{"compound": "In2PSb", "space_group": "R3m, no. 160", "system": "at 6 GPa", "method": "v2-sregTM", "computed band gap [eV]": 0.00}
{"compound": "hexagonal YSi2", "system": "+0.8% uniaxial strain along [0001]", "method": "PBEsol", "computed band gap [eV]": 0.00, "experimental value": "unstrained YSi2 (phase not stated): band gap 0 eV (metallic, no gap)"}
{"compound": "yttrium lutetium niobium oxide (YLuNb2O8)", "space_group": "I-4, no. 82", "method": "PBEsol", "computed band gap [eV]": 3.79}
{"compound": "CdAl4As4S", "space_group": "R3m, no. 160", "system": "+0.75% biaxial strain in the (0001) plane", "method": "r2SCAN0", "computed band gap [eV]": 3.23}
{"compound": "PdNb2S4Se2", "space_group": "C2/m, no. 12", "system": "+1% uniaxial strain along [010], other dimensions held", "method": "HSE06+D3(BJ)", "computed band gap [eV]": 0.00}
{"compound": "cobalt silicide (CoSi)", "space_group": "P63/mmc, no. 194", "method": "MS-B86bl", "computed band gap [eV]": 0.00}
{"compound": "barium zirconium tantalum oxide (Ba2ZrTaO6)", "space_group": "Fm-3m, no. 225", "system": "on the lattice of Ba2TiTaO6", "method": "HSE06", "computed band gap [eV]": 0.00}
{"compound": "ZnGaN2", "space_group": "P-4m2", "method": "HSE06", "computed band gap [eV]": 0.00}
{"compound": "manganese gallium oxide (MnGa2O4)", "space_group": "I-4, no. 82", "method": "mBJ", "computed band gap [eV]": 2.57}
{"compound": "strontium titanium zirconium oxide (Sr3Ti2ZrO9)", "space_group": "P-3m1, no. 164", "method": "r²SCAN", "computed band gap [eV]": 2.65}
{"compound": "orthorhombic LaGaO3", "space_group": "Pnma, no. 62", "system": "+1.5% biaxial strain in the (001) plane, other dimensions held", "method": "HISS", "computed band gap [eV]": 6.15, "experimental value": "unstrained LaGaO3 (orthorhombic perovskite, Pnma): band gap 4.4 eV"}
{"compound": "TiAuIn2", "space_group": "P4/mmm", "method": "LDA", "computed band gap [eV]": 0.00}
{"compound": "Bi2Te3-type In2Te3", "space_group": "R-3m", "system": "+4.5% uniaxial strain along [11-20]", "method": "r2SCAN+D3(BJ)", "computed band gap [eV]": 0.00, "experimental value": "unstrained In2Te3 (α, F-43m): band gap 1.12 eV (300 K, electrical)"}
{"compound": "RuRh3", "space_group": "Cmmm", "method": "HSE06", "computed band gap [eV]": 0.00}
{"compound": "vanadium germanide (VGe)", "space_group": "P213, no. 198", "method": "PBEsol", "computed band gap [eV]": 0.00}
{"compound": "zinc telluride (ZnTe)", "system": "+2.25% biaxial strain in the (111) plane, other dimensions held", "method": "r²SCAN", "computed band gap [eV]": 1.49, "experimental value": "unstrained ZnTe (cubic, F-43m): band gap 2.25 eV (300 K)"}
{"compound": "Ti2NAs", "space_group": "R3m, no. 160", "method": "HSE12", "computed band gap [eV]": 0.00}
{"compound": "gold tin sulfide (Au2SnS3)", "space_group": "Cc, no. 9", "method": "HSE06", "computed band gap [eV]": 1.82}
{"compound": "Al5NP4", "space_group": "R3m, no. 160", "method": "PBEsol", "computed band gap [eV]": 0.56}
{"compound": "γ′-Ni3Ga", "method": "HSE06", "computed band gap [eV]": 0.00, "experimental value": "band gap 0 eV (Cu3Au type, a metal, no gap)"}
{"compound": "fluorite-type SrCl2", "space_group": "Fm-3m, no. 225", "system": "-1.2% biaxial strain in the (111) plane", "method": "evGW0@r2SCAN", "computed band gap [eV]": 8.04, "experimental value": "unstrained SrCl2 (Fm-3m): band gap 7.5 eV"}
{"compound": "strontium molybdenum oxide (Sr2MoO5)", "space_group": "C2, no. 5", "system": "at 6 GPa", "method": "HSE06", "computed band gap [eV]": 4.57}
{"compound": "w-BN", "system": "+1.12% shear strain between [1-100] and [11-20]", "method": "optPBE-vdW", "computed band gap [eV]": 5.39, "experimental value": "unstrained BN (P63/mmc): optical gap 5.96 eV (luminescence excitation)"}
{"compound": "RaAuSeF", "space_group": "P4/nmm, no. 129", "system": "-1.5% biaxial strain in the (110) plane", "method": "AM05+SOC", "remark": "doubtful: the gap is so narrow that the bands may be crossed or inverted", "computed band gap [eV]": 0.13}
{"compound": "indium aluminum selenide (InAlSe2)", "space_group": "C2/m, no. 12", "system": "on the lattice of InAlS2", "method": "TPSS", "computed band gap [eV]": 0.00}
{"compound": "Ca2SnSe2S", "space_group": "Imm2, no. 44", "system": "+2.25% biaxial strain in the (001) plane, other dimensions held", "method": "r²SCAN", "computed band gap [eV]": 1.57}
{"compound": "TlInSeCl6", "space_group": "I-4, no. 82", "system": "-0.8% uniaxial strain along [001]", "method": "LDA", "computed band gap [eV]": 1.61}
{"compound": "barium zinc oxide (BaZnO2)", "space_group": "P3121, no. 152", "system": "-1% uniaxial strain along [1-100]", "method": "r2SCAN+rVV10", "computed band gap [eV]": 2.80}
{"compound": "Cu2BiAlOSe3", "space_group": "P1, no. 1", "method": "evGW0@r2SCAN", "computed band gap [eV]": 0.78}
{"compound": "Cu3Au-type Mn3Ge", "system": "+2% biaxial strain in the (001) plane, other dimensions held", "method": "HSE06", "computed band gap [eV]": 0.00, "experimental value": "unstrained Mn3Ge (phase not stated): band gap 0 eV (a metal, no gap)"}
{"compound": "rubidium chromium chloride (Rb2CrCl4)", "space_group": "I4/mmm, no. 139", "method": "PBEsol", "computed band gap [eV]": 0.00}
{"compound": "niobium zirconium titanium nitride (NbZrTi2N4)", "space_group": "Pmm2, no. 25", "method": "HSE06", "computed band gap [eV]": 0.00}